According to DFT-r2SCAN, rhombohedral AgAu3Ga4O8 (space group R-3m) (fixed AgAu3In4O8 cell) has a calculated VBM–CBM gap of 0.1 eV.
According to DFT (LDA), rhombohedral HgZn4Te5 (space group R3m) has a directionally averaged hole effective mass (harmonic mean) of 0.177 m₀.
At the DFT-HSE06 level, Na3LiGa4C4 (space group P-6m2) (remark: doubtful) shows an average electron effective mass of 0.38 m₀.
At the PET-MAD-S 1.6 (machine-learned potential) level, Ge4SiC3 (space group R3m) shows a V/N of 15 Å^3/atom.
According to DFT-PBEsol, triclinic MnCoPd2Ni8 (space group P-1) (biaxially strained by +2.4% in the (001) plane) has a magnetic moment of 0.9 μB/atom.
According to SevenNet-l3i5+D3(BJ) (machine-learned potential), monoclinic Cd5BeS3Te3 (space group Cm) (biaxially strained by -1.2% in the (001) plane) has an E_strained − E_unstrained of 1.316 meV/atom and an average in-plane stress (tensile positive) of -0.639 GPa.
According to DFT-r2SCAN, SrAg2SeTe (space group P3m1) (-3% biaxial strain in the (10-10) plane) has an E_strained − E_unstrained of 11.69 meV/atom and an average in-plane stress (tensile positive) of -2.320 GPa.
According to optB88-vdW, tetragonal MnPtNi2 (space group P4/mmm) has a magnetic moment of 1.1 μB/atom.
At the GFN1-xTB (tight binding) level, orthorhombic Ga5Al2N7 (space group Imm2) (Imm2 ordering, 29% unlike pairs) shows a V/N of 13 Å^3/atom.
According to DFT-r2SCAN, tetragonal CaZn2Si2 (space group I4/mmm) (fixed CaAu2Si2 cell) has a N(E) within ~0.2 eV of EF of 0.150 states/eV per atom.
According to DFT-PBEsol, orthorhombic V2CrRh5 (space group Imm2) has a V/N of 13 Å^3/atom.
According to vdW-DF3-opt1, cubic Cu4Cd3SnBi4 (space group P-43m) has a calculated VBM–CBM gap of 0.0 eV.
According to DFT-PBEsol, tetragonal Sc2HfTiRu2Co2 (space group P4mm) (applied [001]–[110] shear of +1.12%) has a N(E) within ~0.2 eV of EF of 0.406 states/eV per atom, a maximum site-projected spin moment of 0.000 μ_B, an E_strained − E_unstrained of 0.315 meV/atom and a τ of 0.686 GPa.
According to AM05, tetragonal TiCo4Ge3 (space group I4/mmm) has a V/N of 12 Å^3/atom.
According to PET-OMat-S (machine-learned potential), tetragonal FeGa3 (space group P42/mnm) has a formation energy from the elements of -0.2 eV atom⁻¹. In the lab, it shows a formation enthalpy of -99.2 kJ/mol, or -0.257 eV/atom (powder, 298 K, direct synthesis calorimetry).
According to DFT (LDA), tetragonal TaIr8 (space group I4/mmm) (remark: doubtful: it includes the strain energy of another functional's geometry) has a formation energy from the elements of -0.2 eV atom⁻¹.